Simulation summary

At the SOGGA level, Ge2Si5C (space group Pmm2) shows an atomic volume of 17.7 A^3/atom. At the PBEsol level, RbCaH2F (space group P4/mmm) shows an atomic volume of 17.7 A^3/atom. When unstrained TiSe (P63/mmc) is measured, the volume is 17.06 Å³/atom (diffraction). According to LDA, NiAs-type TiSe (space group P63/mmc) (+1% biaxial strain in the (11-20) plane) has an atomic volume of 16.3 A^3/atom. According to PET-OMAD-S (machine-learned potential), CdHg<sub>3</sub>S<sub>3</sub>Se (space group R3m, #160) has an atomic volume of 26.0 A^3/atom. At the PBEsol level, ZnSc<sub>4</sub>C<sub>2</sub>S (space group P-6m2, #187) shows an atomic volume of 15.9 A^3/atom. As measured, LuCuS2 (Pnma) has a volume of 20.06 Å³/atom (diffraction). At the PBEsol level, LuCuS<sub>2</sub> (space group P-42<sub>1</sub>m, #113) shows an atomic volume of 18.7 A^3/atom. As measured, NaBr (Fm-3m) has a volume of 26.64 Å³/atom (diffraction). According to PBEsol, NaBr (space group P4<sub>2</sub>/mnm, #136) has an atomic volume of 36.3 A^3/atom. At the r²SCAN level, ordered Mg<sub>0.5</sub>Zn<sub>0.5</sub>Te (space group R3m, #160) (+1.5% biaxial strain in the (0001) plane) shows an atomic volume of 31.7 A^3/atom. According to OFR2, CuAuZnGeS<sub>4</sub> (space group I-4, #82) has an atomic volume of 19.6 A^3/atom. According to r²SCAN, Na2YScS4 (space group P2/m) has an atomic volume of 21.4 A^3/atom. At the rigid-ion Morse (force field) level, ilmenite-type ZnTiO3 (space group R-3) shows an atomic volume of 10.4 A^3/atom. According to HSE06, Tl3InP2Bi2 (space group C2) has an atomic volume of 32.8 A^3/atom. According to PET-OMat-S (machine-learned potential), TaPt (space group P4/nmm, #129) (+1.5% biaxial strain in the (100) plane) has an atomic volume of 17.1 A^3/atom. According to r²SCAN, ordered Ga<sub>0.25</sub>Al<sub>0.75</sub>N (space group P-4m2, #115) has an atomic volume of 10.7 A^3/atom. According to PBEsol, Ca<sub>3</sub>Zn<sub>2</sub>Ga (space group P4/mmm, #123) (-1% biaxial strain in the (100) plane) has an atomic volume of 23.3 A^3/atom. At the LDA level, SnHg2Zn2Te5 (space group R3m) shows an atomic volume of 32.6 A^3/atom.